{"formula": "RbLi2BiCl6", "sg": "R-3", "case": "Pb(Bi) center, substituted fraction x = 1/4", "xc": "HSE06 hybrid DFT", "calculated widest gap near the Fermi level [eV]": 3.267, "calculated gap between filled and empty levels [eV]": 0.893, "net spin moment of the cell [μB]": 1, "largest spin moment on one atom [μB]": 0.229}
{"formula": "Ga5NAs4", "sg": "Imm2", "case": "(100)-oriented surface, 3.8 Å thin film", "xc": "HISS", "remark": "doubtful: this k-mesh is coarse for a metal", "ionization potential [eV]": 6.29}
{"formula": "RhCuAl", "sg": "Fmmm", "xc": "r2SCAN meta-GGA", "lattice constant a [Å]": 5.658, "lattice constant b [Å]": 7.972, "lattice constant c [Å]": 8.417, "density [g/cm³]": 6.769, "mean distance to the nearest neighbour [Å]": 2.483, "mean distance from Cu to its 10 nearest neighbours [Å]": 2.741}
{"formula": "ordered Cd0.5Zn0.5Se0.875Te0.125", "sg": "P3m1", "case": "Sb(Se) center (site 7 of 7), 14.3% Sb substitution", "xc": "DFT-LDA", "remark": "doubtful", "net spin moment of the cell [μB]": 0.080, "largest spin moment on one atom [μB]": 0.027}
{"formula": "kotulskite (palladium monotelluride)", "sg": "P63/mmc", "case": "Ge(Pd) center, substituted fraction x = 1/16", "xc": "r2SCAN+D3(BJ)-ATM", "density of states within about 0.4 eV of the Fermi level [states/eV per atom]": 0.505}
{"formula": "strontium zincate", "sg": "Cmcm", "expt.": "SrZnO2 (Pnma): volume 13.90 Å³/atom (diffraction)", "xc": "MS1", "volume [Å³/atom]": 14.1}
{"formula": "PdNiGe", "sg": "P4/nmm", "case": "Pb substituting for Ni, 1 in 8", "xc": "r2SCAN meta-GGA", "density of states within about 0.4 eV of the Fermi level [states/eV per atom]": 0.445}
{"formula": "ordered In0.8Al0.2P0.8Sb0.2", "sg": "Imm2", "case": "Al(i)^{0} center, 30-atom simulation cell, with respect to the elemental phases", "xc": "DFT (PBEsol)", "formation energy [eV]": 2.27}
{"formula": "MgLa2IrO6", "case": "(010) film, about 8 Å thick", "xc": "optB88-vdW", "magnetic moment [μB/atom]": 0.10}
{"formula": "HfScAl3", "sg": "C2", "xc": "DFT (PBEsol)", "density of states within about 0.4 eV of the Fermi level [states/eV per atom]": 0.664}
{"formula": "Ag2GeSSe2", "sg": "Cmc21", "case": "(100)-oriented surface, 18.2 Å thin film", "xc": "r2SCAN meta-GGA", "electron affinity [eV]": 4.68}
{"formula": "Y2PdGa2", "sg": "C2/m", "xc": "PET-OMat-S (machine-learned potential)", "bulk modulus [GPa]": 78}
{"formula": "PdAu2", "sg": "R-3m", "case": "(11-20) surface, 8.5 Å film", "xc": "r2SCAN meta-GGA", "density of states within about 0.2 eV of the Fermi level [states/eV per atom]": 0.485}
{"formula": "ZrV3C4", "sg": "R-3m", "case": "(11-20)-oriented surface, 7.5 Å thin film", "xc": "DFT (PBEsol)", "surface energy [J/m2]": 3.10}
{"formula": "Na5AuBr3Cl", "sg": "Cm", "xc": "PET-MAD-S 1.6 (machine-learned potential)", "bulk modulus [GPa]": 22}
{"formula": "Sn2PtS4Se2", "sg": "Cm", "case": "2D sheet, number of layers: 1", "xc": "PET-OMAD-S+D3(BJ) (machine-learned potential)", "formation energy [eV/atom]": -0.36}
{"formula": "stannite Cu2ZnSiTe4", "sg": "I-42m", "case": "Sb(Zn) center, substituted fraction x = 1/4", "xc": "r2SCAN meta-GGA", "lattice constant a [Å]": 6.090, "lattice constant c [Å]": 11.83, "mean distance from the doped site to its 4 nearest neighbours [Å]": 2.983, "change in volume per atom [%]": 3.126}
{"formula": "TlNbOBr4", "sg": "C2", "case": "2D sheet, layer count 2", "xc": "HSE06 hybrid DFT", "calculated band gap [eV]": 1.89}
{"formula": "Sc5As3", "sg": "P63/mcm", "case": "Va(Sc)^{0} center (15-fold site), Sc-rich limit, 48-atom supercell", "xc": "PET-OMAD-S (machine-learned potential)", "formation energy [eV]": 2.12}
{"formula": "CsKMgPb", "sg": "P21/m", "case": "Rb substituting for Cs, 12.5% Rb", "xc": "HSE06 hybrid DFT", "lattice constant a [Å]": 7.190, "lattice constant b [Å]": 6.700, "lattice constant c [Å]": 7.689, "mean distance from the doped site to its 15 nearest neighbours [Å]": 4.287, "change in volume per atom [%]": -0.483}
{"formula": "CaIn6Sn", "sg": "P4/mmm", "xc": "DFT-LDA", "remark": "doubtful", "density of states within about 0.4 eV of the Fermi level [states/eV per atom]": 0.433}
{"formula": "Zr3RuRh2", "sg": "P-3m1", "xc": "rMS-RPBEl", "density of states within about 0.2 eV of the Fermi level [states/eV per atom]": 0.884}
{"formula": "PtCoGe", "sg": "P3m1", "xc": "DFT-LDA", "magnetic moment [μB/atom]": 0.00}
{"formula": "CoCu3Al5", "sg": "I-4m2", "xc": "HSE06 hybrid DFT", "calculated band gap [eV]": 0.00}